Calculated properties

Calculations on MgLaIr2Ge2 (P-3m1) with r²SCAN yield a density ρ of 10.17 g/cm^3, a mean NN distance of 2.665 Å, an a of 4.314 Å, a c-axis length of 7.018 Å and an average nearest-neighbor distance at the 7-coordinate Ir site of 2.605 Å.
Calculations on Hg4BeS4Te (Imm2) with r²SCAN yield a density ρ of 7.097 g/cm^3, a mean NN distance of 2.490 Å, an a of 4.063 Å, a b-axis lattice constant of 4.070 Å, a c-axis length of 30.20 Å and an average nearest-neighbor distance at the 4-coordinate Be site of 2.250 Å.
Calculations on ScGa (Cmcm) with r²SCAN yield a density ρ of 4.782 g/cm^3 and an average nearest-neighbor distance at the 9-coordinate Ga site of 2.820 Å.
Calculations on Co4ZrHf (No. 216) with r²SCAN yield a density ρ of 10.59 g/cm^3, a mean NN distance of 2.544 Å, an a of 6.820 Å and an average nearest-neighbor distance at the 6-coordinate Co site of 2.411 Å.
With r²SCAN, we obtain for Zr2Ti2GeSi (No. 99) a density ρ of 5.767 g/cm^3, a mean NN distance of 2.632 Å, an a of 3.846 Å, a c-axis length of 7.375 Å and an average nearest-neighbor distance at the 8-coordinate Zr site of 2.794 Å.
Calculations on MgCd4SeTe4 (No. 119) with HSE yield a density ρ of 5.243 g/cm^3, a mean NN distance of 2.780 Å, an a of 4.573 Å, a c-axis length of 32.20 Å and an average nearest-neighbor distance at the 4-coordinate Mg site of 2.794 Å.
With GGA-PBEsol, we obtain for ScPS2 (No. 8) a density ρ of 2.596 g/cm^3, a mean NN distance of 2.304 Å, an a of 15.68 Å, a b-axis lattice constant of 3.570 Å, a c-axis length of 6.464 Å and a cell angle beta (conventional cell) of 98.05 degrees.
Calculations on BiBaLi (No. 194) with r²SCAN yield a density ρ of 5.837 g/cm^3, a mean NN distance of 3.161 Å, an a of 5.007 Å, a c-axis length of 9.258 Å and an average nearest-neighbor distance at the 3-coordinate Bi site of 2.891 Å. Experimentally, it has a = 4.992 Å (single crystal, 200 K, single-crystal X-ray diffraction).
Calculations on Bi2Mg3CaN6 (No. 1) with r²SCAN yield a density ρ of 5.555 g/cm^3, a mean NN distance of 2.103 Å, an a of 5.558 Å, a b-axis lattice constant of 6.159 Å, a c-axis length of 6.174 Å and an average nearest-neighbor distance at the 4-coordinate Bi site of 2.128 Å.
Calculations on Sr2TeBrCl (P3m1) with r2SCAN+D3(BJ) yield a density ρ of 4.154 g/cm^3, a mean NN distance of 3.075 Å, a mean Br–neighbor distance (3 nearest neighbors) of 3.070 Å and a mean Cl–neighbor distance (3 nearest neighbors) of 2.948 Å.
Calculations on TiZnLu2O6 (No. 148) with r²SCAN yield a density ρ of 8.016 g/cm^3, a mean NN distance of 2.010 Å, an a of 5.462 Å, a c-axis length of 13.45 Å and an average nearest-neighbor distance at the 3-coordinate Lu site of 2.158 Å.
Calculations on Ga3In2P4Sb (No. 8) with HSE yield a density ρ of 4.729 g/cm^3, a mean NN distance of 2.429 Å, an a of 13.55 Å, a b-axis lattice constant of 4.074 Å, a c-axis length of 9.997 Å and a cell angle beta (conventional cell) of 119.4 degrees.
Calculations on Nb5TaC6 (No. 174) with r²SCAN yield a density ρ of 8.131 g/cm^3, a mean NN distance of 2.166 Å, an a of 5.313 Å, a c-axis length of 5.995 Å, a mean Ta–neighbor distance (3 nearest neighbors) of 2.191 Å and a mean Nb–neighbor distance (3 nearest neighbors) of 2.184 Å.
With GGA-PBEsol, we obtain for Sn3Tl7 (No. 12) a density ρ of 10.60 g/cm^3, a mean NN distance of 3.299 Å, an a of 16.89 Å, a b-axis lattice constant of 4.868 Å, a c-axis length of 6.857 Å and a cell angle beta (conventional cell) of 96.93 degrees.
Calculations on InLiO2 (No. 122) with r²SCAN yield a density ρ of 4.971 g/cm^3, a mean NN distance of 2.013 Å, an a of 4.599 Å, a c-axis length of 9.714 Å and an average nearest-neighbor distance at the 4-coordinate In site of 2.064 Å.
With GGA-PBEsol, we obtain for Zn3Pt2Sc (No. 191) a density ρ of 11.01 g/cm^3, a mean NN distance of 2.620 Å, an a of 5.072 Å, a c-axis length of 4.273 Å and an average nearest-neighbor distance at the 12-coordinate Pt site of 2.759 Å.
With r²SCAN, we obtain for K2NaLiZn2Se4 (C222) a density ρ of 3.755 g/cm^3, a mean NN distance of 2.725 Å, an a of 5.948 Å, a b-axis lattice constant of 13.87 Å, a c-axis length of 5.947 Å and an average nearest-neighbor distance at the 4-coordinate Se site of 2.571 Å.
With r2SCAN+rVV10, we obtain for Zn4SnSe4Te (No. 160) a density ρ of 5.216 g/cm^3, a mean NN distance of 2.477 Å, an a of 4.033 Å, a c-axis length of 55.86 Å and an average nearest-neighbor distance at the 6-coordinate Zn site of 3.084 Å.
Calculations on Sc2Te2S (No. 166) with r2SCAN+D3(BJ) yield a density ρ of 4.845 g/cm^3, a mean NN distance of 2.776 Å, an a of 3.911 Å, a c-axis length of 29.27 Å and an average nearest-neighbor distance at the 6-coordinate Sc site of 2.781 Å.
With GGA-PBEsol, we obtain for Pd3CoNb2 (No. 5) a density ρ of 10.68 g/cm^3, a mean NN distance of 2.697 Å, an a of 4.715 Å, a b-axis lattice constant of 8.305 Å, a c-axis length of 4.705 Å and a cell angle beta (conventional cell) of 107.7 degrees.
With r²SCAN, we obtain for NiB (No. 62) a density ρ of 7.283 g/cm^3, a mean NN distance of 1.947 Å, an a of 5.451 Å, a b-axis lattice constant of 2.957 Å, a c-axis length of 3.932 Å and a minimum nearest-neighbour distance for Ni of 2.116 Å. Measurements on NiB (CrB type, Cmcm) find a density of 7.13 g/cm³.
Calculations on HfZr2N2 (Immm) with r²SCAN yield a density ρ of 8.966 g/cm^3, a mean NN distance of 2.257 Å, an a of 3.239 Å, a b-axis lattice constant of 4.532 Å, a c-axis length of 9.815 Å and an average nearest-neighbor distance at the 4-coordinate Zr site of 2.270 Å.
Calculations on Y4Fe4BC3 (I4mm) with r²SCAN yield a density ρ of 5.748 g/cm^3, a mean NN distance of 2.226 Å, an a of 4.845 Å, a c-axis length of 15.40 Å, a mean B–neighbor distance (4 nearest neighbors) of 2.011 Å and a mean C–neighbor distance (4 nearest neighbors) of 1.942 Å.
Calculations on SnMnSr (No. 129) with r2SCAN+rVV10 yield a density ρ of 5.240 g/cm^3, a mean NN distance of 3.024 Å, an a of 4.653 Å, a c-axis length of 7.650 Å and an average nearest-neighbor distance at the 8-coordinate Sr site of 3.407 Å. Experiment gives it a = 4.659, c = 7.743 Å (diffraction).
With HSE, we obtain for Ca2K2IBr5 (No. 1) a density ρ of 2.955 g/cm^3, a mean NN distance of 2.995 Å, an a of 7.640 Å, a b-axis lattice constant of 7.786 Å, a c-axis length of 8.561 Å and a mean Br–neighbor distance (4 nearest neighbors) of 3.144 Å.
With r²SCAN, we obtain for Sn2ZrY3 (No. 115) a density ρ of 5.960 g/cm^3, a mean NN distance of 3.181 Å, an a of 4.464 Å, a c-axis length of 8.323 Å and an average distance from the Y site to its first coordination shell of 3.363 Å.
With r²SCAN, we obtain for Zn2Cd2Be3S7 (No. 160) a density ρ of 3.829 g/cm^3, a mean NN distance of 2.217 Å, an a of 3.728 Å, a c-axis length of 65.63 Å and an average distance from the S site to its first coordination shell of 2.270 Å.
Calculations on TlPS2Se2 (C2) with r²SCAN yield a density ρ of 4.563 g/cm^3, a mean NN distance of 2.199 Å, an a of 8.376 Å, a b-axis lattice constant of 9.386 Å, a c-axis length of 5.848 Å and a cell angle beta (conventional cell) of 133.6 degrees.
With r²SCAN, we obtain for Zr4SiGe3Te2Se2 (No. 42) a density ρ of 6.650 g/cm^3, a mean NN distance of 2.762 Å, an a of 7.392 Å, a b-axis lattice constant of 7.393 Å, a c-axis length of 18.72 Å and a mean Si–neighbor distance (8 nearest neighbors) of 2.725 Å.
Calculations on In2S3 (No. 15) with r²SCAN yield a density ρ of 4.678 g/cm^3, a mean NN distance of 2.553 Å, an a of 6.613 Å, a b-axis lattice constant of 11.41 Å, a c-axis length of 6.466 Å and a cell angle beta (conventional cell) of 108.6 degrees. As measured, In2S3 (β, I41/amd) has a density of 4.61 g/cm³.
Calculations on BiSb3P4Se4 (No. 1) with r2SCAN+D3(BJ) yield a density ρ of 4.955 g/cm^3, a mean NN distance of 2.363 Å, an a of 6.246 Å, a b-axis lattice constant of 7.598 Å, a c-axis length of 8.206 Å and an average distance from the Se site to its first coordination shell of 2.281 Å.
With r²SCAN, we obtain for AuAg3CsRbP2 (No. 8) a density ρ of 5.152 g/cm^3, a mean NN distance of 2.702 Å, an a of 15.84 Å, a b-axis lattice constant of 5.826 Å, a c-axis length of 5.953 Å and a cell angle beta (conventional cell) of 110.0 degrees.